wurtzite gallium monophosphide (P6₃mc) was studied in HSE06, where its 300 K lattice thermal conductivity (LTC) along a from the Peierls–Boltzmann equation using HSE06 equals 116.26 W/m·K, its lattice contribution to the thermal conductivity along b at 300 K (Boltzmann transport, HSE06 hybrid functional) equals 116.26 W/m·K, its BTE-predicted c-direction phonon thermal conductivity κ_ph at 300 K in HSE06 equals 109.28 W/m·K, its HSE06 BTE mean free path Λ_50 at 50% thermal conductivity accumulation at 300 K equals 1182.2 nm, its orientation-averaged phonon thermal conductivity at 300 K excluding phonon-isotope scattering (BTE with the HSE06 hybrid functional) equals 125.85 W/m·K and its four-phonon scattering rate normalized to the total rate for heat-carrying phonons at 300 K (BTE at the HSE06 level) equals 19.6 %. Experimentally, GaP (F-43m) has a thermal conductivity of 0.77 W/(cm K) (300 K, n-type).

Within HSE06, Rb3Ag3P2 (R-3m) is found to have a calculated energy band gap of 2.05 eV.

In₄SnSe₄ (Pa-3) was studied in TASK, where its calculated difference between the minimum direct gap and the fundamental gap with the TASK functional equals 0.00 eV.

ScIn₃S₆ (I4₁/amd) (temperature: 300) was studied in r²SCAN, where its LTC in the direction of easiest heat flow at 300 K from the phonon Boltzmann equation at the r2SCAN level equals 2.27 W/m·K, its proportion of the scattering of heat-conducting phonons due to four-phonon processes at 300 K with the r²SCAN meta-GGA equals 7.45 %, its Λ_50 at 300 K (phonon BTE, r2SCAN) equals 71.3 nm and its lattice contribution to the c-axis thermal conductivity at 300 K from Boltzmann transport theory at the r2SCAN level equals 2.27 W/m·K.

Within r²SCAN, Ca₃Ga₂Sn₂SiO₁₂ (I4₁/acd) is found to have a LTC in the direction of easiest heat flow at 300 K from the phonon Boltzmann equation at the r2SCAN level of 7.19 W/m·K.

Within r²SCAN, the (311) surface of CuMn2Te4 (Fd-3m) is found to have a specific surface energy of 0.43 J m-2.

Within Boltzmann equation in r2SCAN+U, Bi₃FeO₇ (P2₁) is found to have a κ_C/(κ_P + κ_C) at T = 300 K (r2SCAN+U phonon BTE) of 20.68 % and a mean relative phonon linewidth at 300 K (r2SCAN+U) of 3.5 %.

Within HSE06, Sr₂GeSe₄ (Ama2) (wavelength: 589) is found to have a HSE06 refractive index at 589 nm of 2.46 and a birefringence at 589 nm from the HSE06 band structure of 0.075.

Within PBEsol, Sc₅MgIn₃ (P6₃/mcm) is found to have a G-modulus of 45 GPa and an elastic modulus (E) of 112 GPa.

ScNi₄P₃ (Pnma) was studied in r²SCAN, where its compression modulus equals 160 GPa.

Within strained cells' levels (r2SCAN, without spin-orbit coupling), CsSO₂F (cesium fluorosulfinate) (Pnma) is found to have a deformation potential Ξ of the conduction band of 1.1 eV.

SbSe₂ (C2/m) was studied in r²SCAN, where its theoretical density equals 5.35 g cm⁻³, its energy relative to the most stable decomposition products equals 0 meV/atom and its cohesion energy equals 2.77 eV per atom.

Within r²SCAN, Ba2Cu6P3 (P-62m) is found to have a r2SCAN electron-phonon resistivity at 300 K in the lowest-resistivity direction, including any SOC correction of 11.54 μΩ cm.

Within HSE06, AuInSe₂ (R-3m) is found to have a calculated energy band gap of 0.80 eV.

Within r2SCAN+rVV10, CaIn₇ (Fm-3m) is found to have a ΔE_f of -0.20 eV per atom.

The (110) surface of Ti2WPd (Fm-3m) was studied in r²SCAN, where its work function φ equals 4.44 eV.

Within PBEsol, with HSE06's band energies, chalcopyrite ZnGeP2 (I-42d) (carriers: holes) is found to have an acoustic-phonon contribution to the hole resistivity, to the nearest 5% of 15 % and a valence-band DOS mass m*_DOS based on HSE06 band energies of 0.48 mₑ.

Within r²SCAN, Ba₂UAs₃ (C2/m) is found to have a site magnetic moment (max.) of 1.76 μB, a saturation magnetization of 0.00 T and an E(lowest non-FM order) − E(FM) of -56 meV per magnetic atom.

CrHf₂O₆ (P-1) was studied in Boltzmann equation in r2SCAN+U (remark: without scattering by spins), where its κ_L,max/κ_L,min at 300 K from the r²SCAN+U phonon BTE equals 1.61, its lowest directional κ_L at 300 K (r2SCAN+U, phonon BTE) equals 9.38 W/m·K and its mean phonon thermal conductivity κ_ph at 300 K calculated using r2SCAN with a Hubbard U correction equals 12.2 W/m·K.

Within isotropic Eliashberg theory in r2SCAN, Ni₆SiAs (Cmcm) is found to have a T_c (isotropic Migdal–Eliashberg) of 0.0 K.

Zn₂SiTe₄ (I-42m) was studied in r2SCAN with spin-orbit coupling, where its valence-band-edge spin splitting calculated with r²SCAN equals 0.000 meV, its VBM k-linear spin-splitting strength (r2SCAN+SOC) equals 0.10 eV Å, its Rashba contribution to the spin texture at the valence band edge (r2SCAN) equals 0.00 %, its CB-edge spin splitting Δ_c from r2SCAN equals 2 meV and its r²SCAN linear spin-splitting constant α_CBM equals 0.09 eV Å.

Ho3TlS (Pnma) was studied in r2SCAN, with independent particles, where its k_film(365 nm) equals 1.66 and its index of refraction of the film at 365 nm equals 2.03.

Within r2SCAN+rVV10, Na₂USe₃ (C2/m) is found to have a G-modulus of 22 GPa and an elastic modulus (E) of 56 GPa.

Within r2SCAN0, Cs₂LiGa₃F₁₂ (R-3m) is found to have an electronic dielectric constant of 2.08, a lowest optical phonon frequency at Γ of 44 cm^-1 and a max. Gamma-point phonon frequency (incl. LO/TO splitting) of 658 cm^-1.

Within r2SCAN+rVV10, CsV₃O₈ (caesium trivanadate) (P2₁/m) is found to have a lattice thermal conductivity κ_a at 300 K from r2SCAN BTE calculations of 2.62 W/m·K, a BTE-calculated b-direction phonon thermal conductivity κ_ph at 300 K in r2SCAN of 2.28 W/m·K, a lattice contribution to the c-axis thermal conductivity at 300 K from Boltzmann transport theory at the r2SCAN level of 1.11 W/m·K, a Λ_50 at 300 K (phonon BTE, r2SCAN) of 10.8 nm, an isotopically pure average lattice thermal conductivity at 300 K (r2SCAN, BTE) of 2.01 W/m·K and a four-phonon scattering fraction for heat-carrying modes at 300 K from the Boltzmann transport equation with r2SCAN of 8.1 %.

AgIn3Sb2Te2 (P-4m2) was studied in Boltzmann equation in the hybrid HSE06, where its proportion of lattice thermal conductivity due to interband phonon tunnelling at 300 K (Boltzmann transport, HSE06) equals 2.09 % and its average phonon broadening relative to mode frequency at 300 K from the BTE with the HSE06 hybrid functional equals 2.46 %.

MgPd2Sb (Fm-3m) was studied in r2SCAN with the coupling to phonons, where its γ (r2SCAN) equals 5.08 mJ/(mol K²).

Within an optimally tuned hybrid (PBE-based, with a spin-orbit correction), Cu2MgSiTe4 (I-42m) is found to have a calculated smallest vertical gap minus fundamental gap at the optimally tuned hybrid level of 0.10 eV.

Within r2SCAN+rVV10, SrGa₃Ge (I4mm) (wavelength: 633, thickness: 10) is found to have a minimum plasma energy over polarizations of 2.38 eV, an intermediate principal plasma energy normalized to the largest of 1, a reflectance at 633 nm of 60 %, a plasmonic quality factor −ε_1/ε_2 at 633 nm of 0.00, a L* of 82 and a redness (a*) of 1.

GaTeCl (Pnnm) was studied in rev-vdW-DF2, where its mean atomic volume equals 28.9 Å3/atom. When it is measured, the volume is 28.80 Å³/atom (diffraction).

Within r²SCAN, AuScO₂ (P6₃/mmc) is found to have a maximum over directions of the r2SCAN lattice thermal conductivity (LTC) at 300 K of 24.95 W/m·K.

sulvanite copper niobium sulfide (P-43m) (temperature: 300, carriers: holes, doping: 19) was studied in r²SCAN, where its effective energy of the polar optical phonons equals 51 meV and its longitudinal modulus used as AMSET input equals 80 GPa.